Calculated properties

ordered Cd0.5Zn0.5SnO2 in No. 25, at 6 GPa | r2SCAN+D3(BJ) | mean atomic volume: 14.5 Å3/atom
Pb2SSe in Pmm2, at 1.5 GPa | DFT (LDA) | mean atomic volume: 25.2 Å3/atom
AuAgTe4 in No. 13 | PET-OMAD-S+D3(BJ) (machine-learned potential) (remark: doubtful: it relaxed to a cell whose proportions differ from the given one's by over 8%) | mean atomic volume: 24.4 Å3/atom [experiment: volume = 27.81 Å³/atom (diffraction)]
fluorite-type SrF2 | DFT (LDA) | mean atomic volume: 15.1 Å3/atom [experiment: volume = 16.26 Å³/atom (diffraction)]
CuSiSb2 in P4/mmm, at 4 GPa | DFT-PBEsol | mean atomic volume: 18.6 Å3/atom
delta-HfN | MS2 | mean atomic volume: 11.4 Å3/atom [experiment: volume = 11.53 Å³/atom (diffraction)]
half-Heusler ErNiSb in F-43m | MACE-MPA-0 (machine-learned potential) | mean atomic volume: 21.1 Å3/atom [experiment: volume = 20.55 Å³/atom (diffraction)]
W2GeSi in P-6m2 | PET-MAD-S 1.6 (machine-learned potential) | mean atomic volume: 15.4 Å3/atom
ordered Sn0.5Ge0.25Si0.25O2 in No. 65, +3% biaxial strain in the (001) plane | DFT-PBE | mean atomic volume: 11.1 Å3/atom
2H-SnS2 in No. 164, -1.6% biaxial strain in the (0001) plane | PBE+D3(BJ) | mean atomic volume: 22.1 Å3/atom
ZnTiPt2 in No. 225 | r2SCAN+SOC | mean atomic volume: 14.9 Å3/atom
RbBiF6 in R-3 | DFT (r2SCAN) | mean atomic volume: 16.7 Å3/atom [experiment: volume = 16.93 Å³/atom (diffraction)]
FeB-type YNi in Pnma, +0.8% biaxial strain in the (001) plane | MACE-MPA-0 (machine-learned potential) | mean atomic volume: 20.4 Å3/atom [experiment: unstrained YNi (Pnma): volume = 20.34 Å³/atom (diffraction)]
beta-LiAg in No. 221 | r2SCAN+D3(BJ) | mean atomic volume: 14.9 Å3/atom [experiment: volume = 15.90 Å³/atom (diffraction)]
Mo3SnS8 in Pmm2 | GFN1-xTB (tight binding) (remark: doubtful: it relaxed to a cell whose proportions differ from the given one's by over 8%) | mean atomic volume: 18.1 Å3/atom
ordered Hf0.5Zr0.5O2 in No. 115 | rev-vdW-DF2 | mean atomic volume: 11.1 Å3/atom
ordered RuSi0.25Ge0.75 in No. 6, at 6 GPa | DFT-PBEsol | mean atomic volume: 13.8 Å3/atom
Pb2SnSe3 in P-3m1 | DFT-PBEsol | mean atomic volume: 27.6 Å3/atom
Fe4Co3Ni in Pmm2, -2% biaxial strain in the (010) plane | EAM (force field) | mean atomic volume: 11.0 Å3/atom
C3Si in No. 156 | SevenNet-l3i5 (machine-learned potential) | mean atomic volume: 8.0 Å3/atom
Ti2Si3C5 in No. 160, +0.8% uniaxial strain along [1-100] | DFT-PBEsol | mean atomic volume: 11.4 Å3/atom
ordered In0.75Ga0.125Al0.125N in No. 156, -4.5% uniaxial strain along [0001] | GFN1-xTB (tight binding) | mean atomic volume: 15.7 Å3/atom
ordered K0.5Li0.5TaO3 in No. 155, at 4.5 GPa | DFT-PBEsol | mean atomic volume: 11.6 Å3/atom
MgGeO3 ilmenite | DFT (LDA) | mean atomic volume: 9.5 Å3/atom [experiment: volume = 9.67 Å³/atom (diffraction)]
Zr3GeO8 in No. 47, +3% uniaxial strain along [010] | PET-MAD-S 1.6+D3(BJ) (machine-learned potential) | mean atomic volume: 12.2 Å3/atom [experiment: unstrained Zr3GeO8 (I-42m): volume = 10.91 Å³/atom (diffraction)]
Pb2ZrSnO6 in Pmm2 | PET-OMAD-S (machine-learned potential) | mean atomic volume: 14.1 Å3/atom
CrMoN2 in No. 164, P-3m1 order with 25% unlike pairs | DFT-PBE (remark: doubtful: the cells may differ in a second way, such as a distortion that only some of them made, so their differences needn't come from the stated change) | mean atomic volume: 9.1 Å3/atom
Nb2VRh9 in No. 194 | DFT-PBE | mean atomic volume: 14.5 Å3/atom
MoSSe in No. 164 | rVV10 | mean atomic volume: 19.9 Å3/atom
trigonal Te in No. 152, +1.2% biaxial strain in the (0001) plane | PET-OMAD-S+D3(BJ) (machine-learned potential) (remark: doubtful: it relaxed to a cell whose proportions differ from the given one's by over 8%) | mean atomic volume: 29.8 Å3/atom [experiment: unstrained Te (P3221): volume = 33.77 Å³/atom (diffraction)]
zinc-blende ZnS in F-43m | DFT-PBEsol | mean atomic volume: 19.3 Å3/atom [experiment: volume = 19.84 Å³/atom (diffraction)]
Ni4Ag5Sn3 in P3m1, at 3 GPa | DFT-PBEsol | mean atomic volume: 15.3 Å3/atom